When GdTl₂ [Cmmm] is calculated with r2SCAN meta-GGA, the formation energy per atom is -0.36 eV atom⁻¹. We ran r2SCAN+rVV10 on Ra₂IrO₅ [Pnma] and found that its bulk modulus B is 92 GPa. We ran r2SCAN, for its lowest face on MgHf₄N₅ [I4/m] and found that its surface formation energy per unit area is 1.66 J/m2 and its electron work function is 1.94 eV. We ran a hybrid's calculation of manganese's light (HSE06 ΔSCF on r2SCAN+U's structure, scaled to measurement) on orthorhombic CaHfO3 [Pnma] and found that its Mn²⁺ emission energy is 1.984 eV. When CaSc₂O₄ [Cmcm] is calculated with HSEsol, the mean atomic volume is 11.5 A^3/atom. As measured, CaSc2O4 (Pnma) has a volume of 11.80 Å³/atom (diffraction). We ran r2SCAN+rVV10 on ordered ZnSnSb₀.₅P₁.₅ [C2] and found that its net spin moment is 0.00 μ_B/atom. We ran r2SCAN meta-GGA on the (10-2) surface of Mg3Au6Cd [P21/m] and found that its surface energy γ is 0.85 J/m2. When Sr₁₅ZnSn₁₆O₄₈ [I-42m] is calculated with HSE06 hybrid DFT, the calculated band gap with SOC is 3.47 eV, the density is 6.43 g cm⁻³ and the E_compound − E_competing phases is 19 meV/atom. When La₂MgTiO₆ [P2₁/c] (start: r²SCAN) is calculated with G₀W₀@r2SCAN, the lowest direct E_g^QP (G0W0 from r2SCAN) is 5.63 eV and the energy difference between the lowest direct and fundamental quasiparticle gaps (G₀W₀, r²SCAN starting point) is 0.00 eV. We ran r2SCAN, against HSE06's band edges on a Ni interstitial (Niᵢ) in Ruddlesden–Popper Sr₄Ti₃O₁₀ and found that its ionization energy of the deepest defect level, measured from the nearer band edge is 1.07 eV. We ran r2SCAN meta-GGA on an isolated Sb solute atom in W₂₄Mo₇Sb [Fm-3m] (remark: with the Sb on W) and found that its solution energy E_sol of the solute is 1.52 eV, its dopant solution energy at the solubility limit is 1.52 eV, its dopant relaxation volume is 3.3 Å³ and its dopant–vacancy binding energy is 0.90 eV. We ran vdW-DF-cx on Pt3S4 [R-3m] and found that its density is 9.75 g cm⁻³, its E_compound − E_competing phases is 63 meV/atom and its total DOS at the Fermi energy is 0.32 per eV per atom. We ran r2SCAN meta-GGA on TaPt₂ (100) [Cmcm] and found that its work function φ is 5.40 eV. When ordered Ta₀.₀₆₂₅Nb₀.₉₃₇₅B [Cmm2] is calculated with r2SCAN meta-GGA, the formation energy per atom is -0.85 eV atom⁻¹. When Rb₂PtTe₂ [Immm] (light: sun, lifetime: 1, gap: HSE06, bands: semilocal) is calculated with HSE06, with r2SCAN's spin-orbit correction, the calculated bandgap of the PV cell absorber is 1.66 eV. When interstitial Mg in BiSbTe3 [P2/m] is calculated with the study of a defect (r2SCAN+rVV10, against HSE06's band edges), the defect formation enthalpy at mid-gap E_F under the growth conditions most favourable to the defect is 0.98 eV and the interstitial formation energy at mid-gap (elemental reference) is -0.86 eV. We ran r2SCAN+rVV10 on HgGa₄Sb₄Te [Cm] and found that its shear elastic modulus is 29 GPa and its modulus of elasticity in tension is 73 GPa. We ran r2SCAN+rVV10 on Cr₁₆Ta₁₅VO₈₈ [R3m] and found that its density is 4.97 g cm⁻³, its E_compound − E_competing phases is 5 meV/atom and its cohesive energy per atom is 6.03 eV atom⁻¹. When CsZr2(AsO4)3 [R-3c] is calculated with DD-RSH-CAM with spin-orbit coupling, the calculated minimum direct energy gap less the fundamental gap with the dielectric-dependent range-separated hybrid DD-RSH-CAM is 0.00 eV. We ran r2SCAN+U on Mo₄O₁₁ [Pmc2₁] and found that its absolute spin polarisation at the Fermi level is 5 %. We ran r2SCAN meta-GGA on Ba₃MgNb₂O₉ [P-3m1] and found that its density is 6.19 g cm⁻³, its E_compound − E_competing phases is -57 meV/atom and its cohesive energy per atom is 6.28 eV atom⁻¹. When it is measured, the density is 6.211 g/cm³ (hexagonal perovskite, ceramic, X-ray density). We ran r2SCAN meta-GGA on Y₃Ni₂Ga₉ (011) [Immm] and found that its E_ad (intact H₂, r2SCAN) is -0.23 eV. We ran r2SCAN meta-GGA on o-Zr₃N₄ (302) (remark: may be polar) and found that its surface energy γ is 1.86 J/m2. When Ba₈Pt₈Te₈SO₄₇ (11-1) [P1] is calculated with r2SCAN meta-GGA (remark: may be polar), the surface energy γ is 1.00 J/m2. When LiHg₂AlSe₄ (102) [I-4] is calculated with r2SCAN+rVV10, the surface energy γ is 0.46 J/m2. We ran r2SCAN meta-GGA on Hf₁₅SiO₃₂ [Im-3m] and found that its density is 10.61 g cm⁻³ and its E_compound − E_competing phases is 191 meV/atom. We ran r2SCAN+D4 on LiZr₃Te₆ [P-3m1] and found that its density is 6.03 g cm⁻³, its E_compound − E_competing phases is 13 meV/atom and its total DOS at the Fermi energy is 0.34 per eV per atom. We ran r2SCAN meta-GGA on interstitial H in Ti5TaC5 [C2/m] and found that its single-atom hydrogen binding energy in the host is 0.75 eV, its ΔV_rel(H_i) is -0.1 Å³ and its Δμ_tot of the cell upon incorporation of a single H atom is 0.00 μ_B. When Ba₂Bi₃ [Immm] is calculated with r2SCAN meta-GGA, the bulk modulus B is 35 GPa. When NaC₅H₂O₅N₃·2H₂O (001) [P2₁/m] is calculated with r2SCAN meta-GGA (remark: about 0.4 eV less on a face of like energy), the electron affinity E_ea calculated with a semilocal XC functional is 4.50 eV and the semilocal ionization energy is 6.87 eV. When CrBe₈Sn₄Si₃P₁₆ [I-4] is calculated with r2SCAN meta-GGA, the mean atomic volume is 18.3 A^3/atom. When CuNbO₃ [R3c] is calculated with HSEsol, the calculated direct gap E_g^dir is 2.09 eV, the density is 6.29 g cm⁻³ and the E_compound − E_competing phases is 70 meV/atom. Experimentally, CuNbO3 (C2/m) has a smallest direct gap of 2.09 eV (powder, diffuse reflectance).